First-principles data

According to TASK, I1 Ni1 O6 Rb1 in P312 (remark: doubtful) has a hole mass (harmonic mean over directions) of 4.385 m_e.
At the PBEsol level, Co2 Ge2 Y1 in I4/mmm shows a density of 7.670 g/cm³, a mean distance to the nearest neighbour of 2.451 Å, a lattice constant a of 3.896 Å, a lattice constant c of 10.04 Å and a mean distance from the Y site to its 16 nearest neighbours of 3.108 Å. Measurements on it find a = 3.97, c = 10.06 Å (ThCr2Si2-type tetragonal, 300 K, powder x-ray diffraction).
According to TPSSh, As3 Ga2 In4 P3 in P-4m2 has a computed smallest direct gap of 0.880 eV.
At the GW (G0W0 from r2SCAN) level, Ga5N2P2As in Imm2 (+1% uniaxial strain along [010]) shows a computed smallest direct gap of 1.466 eV.